compound; space group; case; functional; remark; result; observed
RuCu2Al; F-43m; -; AM05; doubtful: it includes the strain energy of another functional's geometry; formation energy from the elements -0.14 eV per atom; -
nickeline (NiAs); -; +1.5% uniaxial strain along [0001]; CHGNet 0.3.0 (machine-learned potential); without LO-TO splitting; maximum zone-center phonon frequency (no LO-TO splitting) 217 cm⁻¹; -
rock-salt MgS; Fm-3m; +2% biaxial strain in the (001) plane, other dimensions held; DFT-PBEsol; -; calculated electronic band gap 2.56 eV; -
zinc-blende CdS; F-43m, No. 216; -; DFT-PBEsol; -; average volume per atom 24.7 Å3/atom; volume = 24.81 Å³/atom (diffraction)
Rb3AgCl4; Pm-3m; -; DFT-PBEsol; -; "average electronic part of the relative permittivity 3.022; orientationally averaged refractive index in the long-wavelength limit 1.738; birefringence (n_e − n_o) 0.000"; -
tetragonal tin silicide (SnSi5); I-4m2, No. 119; +1.5% biaxial strain in the (001) plane; DFT (LDA); -; average volume per atom 22.3 Å3/atom; -
B4 ZnO; -; -2.25% biaxial strain in the (0001) plane, other dimensions held; GW (G0W0@PBE); -; calculated E_g (direct) 2.135 eV; unstrained ZnO (wurtzite, P63mc): band gap = 3.37 eV
fluorite-type NiSi2; -; at 6 GPa; PET-OMAD-S (machine-learned potential); -; min. optical phonon freq. at Γ (imag. as negative) 338.3 cm⁻¹; -
zinc-blende AlSb; -; at 4 GPa; DFT (LDA); -; calculated E_g (direct) 1.867 eV; AlSb (F-43m) at ambient pressure: smallest direct gap = 2.2 eV
alpha-GaN; -; -1.5% biaxial strain in the (0001) plane; Stillinger-Weber (force field); -; average volume per atom 11.3 Å3/atom; unstrained GaN (P63mc): volume = 11.52 Å³/atom (diffraction)
tetragonal niobium tungsten carbide (NbWC); P4/nmm, No. 129; -; DFT-PBEsol; -; "DOS within ~0.2 eV of E_F 0.495 states/eV per atom; Hill-averaged shear modulus G_H 158.0 GPa; polycrystalline Young's modulus (Hill) 402.2 GPa; C11 473.9 GPa; C12 197.6 GPa; C13 193.3 GPa"; -
alpha-MgH2; P4_2/mnm, No. 136; +0.5% uniaxial strain along [110]; DFT-PBEsol; doubtful; σ (uniaxial, tension positive) 0.432 GPa; -
half-Heusler VFeSb; -; at 4 GPa; BLYP; -; average volume per atom 16.3 Å3/atom; -
rutile SnO2; P42/mnm; -1% uniaxial strain along [001]; HSE06@PBE; -; calculated E_g (direct) 2.795 eV; unstrained SnO2 (P42/mnm): band gap = 3.5 eV (approximate)
cubic Nb-Ru-Ti compound NbRu2Ti; Fm-3m, No. 225; -; DFT-PBEsol; -; average volume per atom 14.8 Å3/atom; -
cubic barium strontium sulfide (Ba3SrS4); Pm-3m, No. 221; -; PET-OMAD-S (machine-learned potential); -; "transverse acoustic velocity v_T in polycrystalline form 2.463 km/s; Debye temperature from elastic constants 260.2 K"; -